DFT results

## RhPdO2 delafossite, uniaxial [0001] strain of -0.8%
DFT (PBEsol) results
calculated band gap: 0.0 eV
expt.: unstrained RhPdO2 (R-3m): band gap 0 eV (metallic, no gap)

## rhombohedral HgZnSSe (R3m, No. 160), biaxial ε_∥ = +1.5%, (0001) plane
DFT (PBEsol) results
volume: 24 Å³/atom

## monoclinic Cd3Zn2STe4 (Cm, No. 8), pressurized to 1 GPa
GLLB-SC results
hole mass (harmonic mean over directions): 0.234 m_e

## triclinic C18H10S4 (P-1, No. 2), pressurized to 6 GPa
HSE06+D3 results
calculated band gap: 1.2 eV

## monoclinic WGaP (C2, No. 5)
WC results
remark: doubtful: it includes the strain energy of another functional's geometry
formation energy: -0.1 eV/atom

## rhombohedral GeSb2Se2Te2 (R-3m, No. 166)
MACE-MPA-0 (machine-learned potential) results
remark: without LO-TO splitting
highest zone-center phonon: 155 cm-1

## InSe, freestanding sheet, uniaxial ε = +0.8% along the shortest lattice translation
DFT (PBEsol) results
ionization potential: 6.0 eV

## tetragonal MoNiCuAl (P4mm, No. 99)
PET-OMat-S (machine-learned potential) results
volume: 13 Å³/atom

## tetragonal TiFePd2 (I4/mmm, No. 139)
PBEsol+DMFT results
largest lasting moment of a d shell in the paramagnet: 2.377 μB
largest instantaneous moment of a d shell: 2.628 μB

## orthorhombic YbRuO3 (Pnma, No. 62)
MACE-MPA-0 (machine-learned potential) results
volume: 11 Å³/atom

## orthorhombic InAl2Sb3 (Imm2, No. 44)
r2SCAN meta-GGA results
longest distance from Sb to its first shell of neighbours: 2.837 Å

## monoclinic Au3Cu4In2 (C2/m, No. 12)
DFT (PBEsol) results
bulk modulus: 140 GPa

## tetragonal CrCo7 (P4/mmm, No. 123)
PBEsol+DMFT results
largest lasting moment of a d shell in the paramagnet: 0.893 μB
largest instantaneous moment of a d shell: 2.109 μB
mass enhancement of the quasiparticles: 1.878

## orthorhombic MoZr2TiN2 (Amm2, No. 38)
DFT (PBEsol) results
density of states within about 0.2 eV of the Fermi level: 0.580 states/eV per atom

## InGa3PSb3 (Pmm2)
DFT (PBEsol) results
density of states within about 0.2 eV of the Fermi level: 0.036 states/eV per atom

## cyclohexasulfur (S), pressurized to 1 GPa
evGW0@r²SCAN results
calculated band gap: 3.9 eV
expt.: S (Fddd) at ambient pressure: band gap 2.6 eV (300 K)

## hexagonal Co4PtCu (P-6, No. 174)
DFT-LDA results
bulk modulus: 256 GPa

## tetragonal Hf2Ti2IrCu (P4/mmm, No. 123), biaxial ε_∥ = -2.4%, (001) plane
DFT-LDA results
calculated band gap: 0.0 eV

## wurtzite ZnTe (P63mc), -2% uniaxial strain along [11-20]
HSE06 hybrid DFT results
lattice constant a: 4.337 Å
lattice constant c: 7.150 Å
density: 5.582 g/cm³
mean distance to the nearest neighbour: 2.645 Å
shortest distance from Te to its first shell of neighbours: 2.645 Å
longest distance from Te to its first shell of neighbours: 2.662 Å
expt.: unstrained ZnTe (F-43m): density 5.7 g/cm³ (300 K); unstrained ZnTe (wurtzite, P63mc): a = 4.31, c = 7.09 Å (298 K)

## ZnSe (P63mc), -1.6% uniaxial strain along [11-20]
GW (G0W0@PBE) results
calculated smallest direct gap: 2.430 eV
expt.: unstrained ZnSe (cubic, F-43m): band gap 2.6 eV

## CsNaO2 (C2/c)
HSE06 hybrid DFT results
volume: 21 Å³/atom

## cubic KHgCl3 (Pm-3m, No. 221)
vdW-DF3-opt2 results
lowest optical phonon at the zone centre (negative if imaginary): -37.68 cm⁻¹

## TiNbC (P3m1), P3m1 order with 25% unlike pairs
DFT (PBEsol) results
density of states within about 0.4 eV of the Fermi level: 0.769 states/eV per atom
energy relative to the P-3m1 order with 12% unlike pairs: 9.281 meV/atom

## orthorhombic Tl2Mn3Se4 (Fmmm, No. 69)
DFT-LDA results
remark: not the ground state; doubtful: it includes the strain energy of another functional's geometry
formation energy: -0.1 eV/atom